With DFT (PBEsol), we obtain for NbVF$_{6}$ (niobium vanadium fluoride) in I4/mmm (+4.5% biaxial strain in (001), no Poisson relaxation) a computed energy band gap of 0.0 eV.

With DFT (PBEsol), we obtain for wurtzite CdTe in P6$_{3}$mc (+1.5% biaxial strain in (11-20), no Poisson relaxation) a computed energy band gap of 0.5 eV. Experiment gives CdTe (P63mc) a band gap of 1.47 eV (film, UV-Vis absorption).

With HISS, we obtain for intermetallic Pd$_{2}$Cd$_{3}$ in P-3m1 a computed energy band gap of 0.0 eV.

Calculations on orthorhombic AgCNS in Pnnm (-3% biaxial strain in the (001) plane) with HSE06 hybrid DFT yield a computed energy band gap of 3.4 eV. In the lab, AgCNS (C2/c) shows a band gap of 3.4 eV (powder, nanostructure, diffuse reflectance).